| Crystal | Space group | Case | Functional | Calculated band gap [eV] | observed |
|---|---|---|---|---|---|
| Hf4AgZnAl2Ga4 | P-1, no. 2 | - | PW91 | 0.00 | - |
| 6H-PbI2 | - | two-dimensional crystal, 3 ML | LDA (VWN) | 2.17 | PbI2 (R-3m): band gap 2.98 eV (film, 1 layer, scanning tunnelling spectroscopy) |
| fergusonite YNbO4 | C2/c, no. 15 | (010) surface, t_film = 16.4 Å | HSE06@PBE | 5.31 | bulk YNbO4 (C2/c): band gap 4.4 eV (transmittance) |
| Ge2Si3 | C2/m, no. 12 | (001) surface, H-terminated 5.3 Å slab | DFT (LDA) | 2.24 | - |
| Fe2P-type Ni2P | - | - | DFT-PBE | 0.00 | band gap 0 eV (metallic, no gap) |
| Cs2GeCl6 | Fm-3m | (111) surface, 11.4 Å film | DFT-PBE | 2.33 | - |
| HfNbCN | P-6m2, no. 187 | (11-20) surface, t_film = 3.7 Å | DFT-PBEsol | 0.00 | - |
| CuSb2GaSe5 | P3m1, no. 156 | two-dimensional crystal, 2 ML | DFT-PBE | 0.00 | - |
| MgCd2SeTe2 | Cm, no. 8 | - | DFT-r2SCAN | 1.54 | - |
| alpha-quartz SiO2 | P3221 | (0001) surface, 11.0 Å film | PBE+D3 | 3.60 | bulk SiO2 (quartz, P3121): band gap 9.0 eV (approximate) |
| In2PSb | R3m, no. 160 | (11-20) surface, t_film = 4.4 Å | DFT-PBEsol | 1.46 | - |
| tetragonal LaC2 | I4/mmm | (001) surface, 13.1 Å film | r2SCAN+D3(BJ) | 0.00 | bulk LaC2 (I4/mmm): band gap 0 eV (a metal, no gap) |
| GaAl4P3As2 | Imm2, no. 44 | - | HSE06@PBE | 2.11 | - |
| SiSn | P-6m2 | (0001) surface, 7.0 Å film, hydrogen-capped | DFT-PBE | 0.41 | - |
| GaAl4P3Sb2 | R3m, no. 160 | (11-20) surface, t_film = 8.1 Å | DFT-HSE06 | 1.46 | - |
| FeCoO4 | P2/m, no. 10 | two-dimensional crystal, thickness 1 layer | PBE+D3(BJ) | 0.00 | - |